Computed values

- L21 GaMnNi2: r2SCAN near-Fermi-level density of states (DOS, window half-width ≈ 0.2 eV) 0.701 states/eV per atom, mean Fermi speed 4.152 10⁵ m/s, spin polarization P close to the Fermi level -50.46 %, stiffness matrix element C11 118.9 GPa, stiffness matrix element C12 185.1 GPa, stiffness matrix element C44 121.1 GPa [observed: C11 = 136 GPa (L2_1 austenite, single crystal, 300 K, near-stoichiometric, ultrasound), C12 = 143 GPa (L2_1 austenite, single crystal, 300 K, near-stoichiometric, ultrasound), C44 = 103 GPa (ultrasonic velocities at room temperature)]
- LiGaO2 (lithium metagallate) (P4/mmm): PBE formation energy -1.79 eV atom⁻¹